First-principles data

Task: estimate the r2SCAN result for BaMgLa2O5 [Immm, no. 71].
Answer: lowest ω_opt(Γ) (< 0 if imaginary) 15.04 cm⁻¹, relative permittivity εr (electronic contribution, averaged over directions) 4.207 and mean long-wavelength refractive index 2.051

Task: estimate the HSE06 result for Zn6S2TeSe3 [P1] (+0.75% uniaxial strain along [001]).
Answer: calculated band gap 2.4 eV

Q: What does r2SCAN give for TaInS2 [P-6m2, no. 187] (+2.4% uniaxial strain along [0001]) (remark: doubtful)?
A: The ΔE vs. the undeformed cell is 4.828 meV per atom.

Q: What does rev-vdW-DF2 give for CuIn3Sb2Te2 [P-4m2, no. 115] (-3% uniaxial strain along [100], other dimensions held)?
A: The ΔE vs. the undeformed cell is 5.994 meV per atom and the stress along the uniaxial loading direction (positive for tension) is -2.029 GPa.

Task: estimate the PBEsol result for D022 VPd3 [I4/mmm, no. 139] (+4.5% shear strain between [100] and [001]).
Answer: net magnetization 0.1 μ_B/atom

Task: estimate the LDA result for CsScS2 [C2/c].
Answer: calculated lowest direct band-gap energy E_dir 2.469 eV

Q: What does LDA (VWN) give for GaS (gallium monosulfide) [R-3m, no. 166] (-3% uniaxial strain along [11-20])?
A: The calculated band gap is 1.5 eV.
In experiments on GaS (3-layer polytype, R-3m), the band gap is 2.55 eV (film, room-temperature photoluminescence).

Task: estimate the SevenNet-l3i5 (machine-learned potential) result for Mg2ZnCdTe4 [Pm, no. 6].
Answer: cell volume per atom 34 Å³/atom